Calculations on InLiO2 (space group P6_3/mmc) (on the lattice of YLiO2) with DFT-LDA (remark: doubtful) yield an orientationally averaged effective hole mass (harmonic average) of 1.933 m0. Calculations on YLuCr2O8 (space group I-4m2) (spins alternating (001) planes) with GGA-PBEsol yield a cell volume per atom of 12.7 Å³ per atom. Calculations on CoPd2PtS6 (space group R-3) with MACE-MPA-0 (machine-learned potential) yield a ΔEf of -0.16 eV per atom. Calculations on Hf3PtSe8 (space group P-3m1) (-4.5% biaxial strain in the (0001) plane, other dimensions held) with DFT-LDA yield a computed Eg of 0.00 eV. Calculations on Y2ZnSnO6 (space group C2/m) (at 2.5 GPa) with HSE yield a strong-absorption onset (α = 10 μm⁻¹) of 6.102 eV, a R(589 nm) of 10.68 %, a RI at 589 nm of 1.971, an imaginary part of the refractive index at 589 nm of 0.000, a RI at 193 nm of 2.537 and an imaginary part of the refractive index at 193 nm of 0.238. Calculations on Cd5ZnS4Te2 (space group P3m1) with PET-MAD-S 1.6+D3(BJ) (machine-learned potential) yield a cell volume per atom of 26.9 Å³ per atom. When ScBiO3 (C2) is measured, the volume is 13.73 Å³/atom (diffraction). With MACE-MPA-0 (machine-learned potential), we obtain for ScBiO3 (space group P-3m1) a cell volume per atom of 13.7 Å³ per atom. With MS2, we obtain for Nb3Al2 (space group P4/mbm) an average DOS within approximately ±0.2 eV of the Fermi level of 0.394 states/eV per atom. Calculations on MnB2 (space group P6/mmm) (+2.4% uniaxial strain along [0001], other dimensions held) with PBEsol+DMFT yield a largest screened d-shell local moment in the paramagnetic phase of 1.655 μB and a largest equal-time local magnetic moment of any d shell of 2.390 μB. Calculations on Nb2Se5 (space group Pmmn) with r²SCAN+D3(BJ) yield a cell volume per atom of 31.9 Å³ per atom. With r²SCAN, we obtain for BaBiSe2F (space group P4/nmm) (remark: doubtful: two programs disagree under PBEsol) an orientationally averaged effective hole mass (harmonic average) of 0.316 m0. Calculations on Y4Sb3Te (space group Pmm2) with GGA-PBEsol yield a cell volume per atom of 29.4 Å³ per atom. Calculations on Ag9Pt (space group Pmmm) with GFN1-xTB (tight binding) yield an incompressibility of 121 GPa. In experiments on Zr5Al4 (P63/mcm), the formation enthalpy is -468 kJ/mol (Knudsen effusion). With r²SCAN+D3(BJ)-ATM, we obtain for Zr5Al4 (space group P63/mcm) a ΔEf of -0.46 eV per atom. With SOGGA11-X, we obtain for InPbGaF6 (space group P312) (on the lattice of InCdGaF6) a computed smallest valence-to-conduction band gap at the same k-point of 5.518 eV and a median of the optical transition energies of 10.11 eV. With GGA-PBEsol, we obtain for Ir5Ni2 (space group I4/mmm) (at 2 GPa) a cell volume per atom of 13.0 Å³ per atom. With SevenNet-l3i5 (machine-learned potential), we obtain for NiPt3S4 (space group Fmmm) a ΔEf of -0.40 eV per atom. With B3LYP, we obtain for CsPbI3 (space group Cmcm) (+1.6% biaxial strain in the (001) plane, other dimensions held) a computed Eg of 3.49 eV. Calculations on Sr2Rh2Ni (space group Immm) with GGA-PBEsol yield a ΔEf of -0.12 eV per atom. Calculations on TaNb2MoW12 (space group Fmmm) (at 4 GPa) with GGA-PBEsol yield a cell volume per atom of 15.7 Å³ per atom. Calculations on Sr2ScBiO6 (space group Fm-3m) with HSE yield a computed Eg of 3.97 eV. Calculations on Ir8Ni (space group I4/mmm) (-1.5% uniaxial strain along [100]) with HSE yield a cell volume per atom of 13.6 Å³ per atom. Calculations on V3MoC4 (space group I4/mmm) with r²SCAN yield a C33 of 682.4 GPa, a C44 of 197.4 GPa, a Poisson's ratio (Hill) of 0.225, a polycrystalline longitudinal elastic wave velocity vl of 9.709 km s⁻¹, an aggregate shear-wave velocity VS of 5.781 km s⁻¹ and a Debye temperature from elastic wave velocities of 906.0 K. Calculations on Ge8H19AlCl2N2 (space group P2_1) with rVV10 yield a cell volume per atom of 15.3 Å³ per atom. Calculations on YMn2Ni3 (space group P6/mmm) with GGA-PBE yield a cell volume per atom of 14.9 Å³ per atom. When SrO (Fm-3m) is measured, the band gap is 5.8 eV. Calculations on rock-salt SrO (space group Fm-3m) with HSE06+D3(BJ) yield a computed Eg of 4.77 eV. Calculations on Mo2N (space group I4_1/amd) with r²SCAN (remark: doubtful: two programs disagree under PBEsol) yield an imaginary part of the refractive index at 589 nm of 3.342 and an imaginary part of the refractive index at 193 nm of 2.526. Calculations on HfMnSb (space group P4/nmm) with WC yield an average DOS within approximately ±0.2 eV of the Fermi level of 0.557 states/eV per atom. With GGA-PBEsol, we obtain for Mg2Ag3PdAl4 (space group P1) (+2.4% uniaxial strain along [100]) an average DOS within approximately ±0.2 eV of the Fermi level of 0.297 states/eV per atom, an energy difference ΔE with respect to the unstrained lattice of 2.647 meV per atom and a uniaxial tensile stress (negative in compression) of 1.836 GPa. In the lab, unstrained HfO2 (monoclinic, P21/c) shows a band gap of 6.0 eV (approximate). With HSE06@PBE, we obtain for monoclinic HfO2 (space group P2_1/c) (-2.25% biaxial strain in the (001) plane, other dimensions held) a computed Eg of 5.93 eV. Calculations on IrRh2Pt12 (space group I4/m) (at 20 GPa) with OFR2 yield a computed Eg of 0.00 eV. With r²SCAN, we obtain for Y3Pd2Mg7 (space group R-3m) a ΔEf of -0.31 eV per atom.